tetragonal ZnInGaSe₄(1 0 1) surface (I4̄) | r2SCAN | specific surface energy 0.55 J/m²
perovskite SrSnO₃ (Pnma) | Boltzmann equation in r2SCAN | fractional contribution of intermode tunnelling to κ_ph at T = 300 K from the phonon Boltzmann equation in r2SCAN 9.37 % | r2SCAN Boltzmann-transport lattice thermal conductivity anisotropy (highest/lowest direction) at 300 K 1.04 | r2SCAN phonon thermal conductivity κ_ph in the direction of poorest heat conduction at 300 K 4.84 W/m-K | r2SCAN Boltzmann-equation mean phonon linewidth relative to frequency at 300 K 2.64 % | κ_l,avg (300 K, phonon BTE, r2SCAN) 4.96 W/m-K [experiment: thermal conductivity = 4.5 W/(m K) (polycrystal, 295 K)]
trigonal Al₄V₂O₉ (P3̄c1) | r2SCAN+rVV10 | E_form -3.10 eV per atom
tetragonal Cu₂MnSiS₄ (I4̄) | r2SCAN | volumetric mass density 3.82 g/cc | E_hull (compound itself excluded from the hull) 5 meV/atom | cohesion energy 4.15 eV per atom [experiment: Cu2MnSiS4 (orthorhombic, Pmn21): density = 3.7431 g/cm³ (calculated from X-ray cell)]
hexagonal Ti₆Si₂B (P6̄2m) | anisotropic Eliashberg theory in r2SCAN | anisotropic Migdal–Eliashberg critical temperature T_c (r²SCAN, SOC-corrected where applicable) 0.0 K
orthorhombic HfRhPd₄ (Cmmm) | r2SCAN | shear modulus G 77 GPa | Young's modulus 204 GPa
MgFeTi4O10 (Amm2) | r2SCAN+U | volumetric mass density 3.89 g/cc | E_hull (compound itself excluded from the hull) 1 meV/atom [experiment: Mg0.5Fe0.5Ti2O5 (alloy, pseudobrookite, Cmcm): density = 3.904 g/cm³ (X-ray)]
cubic ScZrOs₂ (Fm3̄m) | r2SCAN, for the best-conducting or the mean polarisation | energy ħω_pl of the lowest plasma resonance (highest-conductivity or mean polarisation) 1.39 eV
tetragonal Ag₂HgSiSe₄ (I4̄2m) | perturbation theory (r2SCAN) | ε_inf specified in the AMSET settings 9.2
rhombohedral PbNd₃O₆ (R3̄) | Boltzmann equation in r2SCAN | fractional contribution of intermode tunnelling to κ_ph at T = 300 K from the phonon Boltzmann equation in r2SCAN 9.35 % | r2SCAN Boltzmann-transport lattice thermal conductivity anisotropy (highest/lowest direction) at 300 K 1.06 | smallest principal value of the lattice thermal conductivity tensor at 300 K from the Boltzmann transport equation with r²SCAN 4.09 W/m-K | r2SCAN Boltzmann-equation mean phonon linewidth relative to frequency at 300 K 2.46 % | average lattice thermal conductivity at 300 K (r2SCAN) 4.17 W/m-K
orthorhombic LuAlO₃ (Pnma) | DD-r2SCANH with spin-orbit coupling | calculated bandgap 9.15 eV
α-Co₃Sn₂ | r2SCAN | volume per atom 15.3 Å3/atom
monoclinic MgAs₂ (C2/m) | r2SCAN+rVV10 | hyperbolic bandwidth 2.59 eV | metric chroma (C*) 1 | perceptual lightness L* 81.4 | CIELAB a* -1 | b* 0.0 | plasma energy (minimum over polarisation directions) 1.68 eV
K2C2O4 (Pbam), (101) surface | r2SCAN+rVV10 | specific surface energy 0.37 J/m²
rhombohedral Lu₆MoO₁₂ | HSE06 | volume per atom 12.8 Å3/atom
CsZnPO4 (Pnma) | HSE06 | calculated direct band gap 6.11 eV
chalcopyrite CuAlTe₂ | r2SCAN+rVV10 | calculated direct band gap 1.69 eV [experiment: band gap = 2.06 eV (chalcopyrite, 300 K)]
Al2SiTe (I-42d) | HSE06 | calculated direct band gap 1.58 eV
Hf3BN2 (Immm) | r2SCAN with the coupling to phonons | Sommerfeld constant γ from r2SCAN 4.21 mJ/(mol K²)
rhombohedral Na₈Sn₃ (R3̄m) | r2SCAN | bulk modulus B 19 GPa
MgSc₂Se₄ spinel | r2SCAN+rVV10 | volumetric mass density 4.14 g/cc | E_hull (compound itself excluded from the hull) 1 meV/atom | cohesion energy 4.84 eV per atom
rhombohedral Y₃Pd₂ (R3̄) | phonons alone in r2SCAN, at 300 K | electron mean free path λ (300 K) 1.3 nm
orthorhombic VAlB₄ (Immm) | r2SCAN | volumetric mass density 4.12 g/cc | E_hull (compound itself excluded from the hull) 22 meV/atom | cohesion energy 5.90 eV per atom | N(E_F) 0.21 per eV per atom
monoclinic LaCCl (C2/m) | r2SCAN | maximum zone-center phonon frequency without the nonanalytic correction 1489 cm-1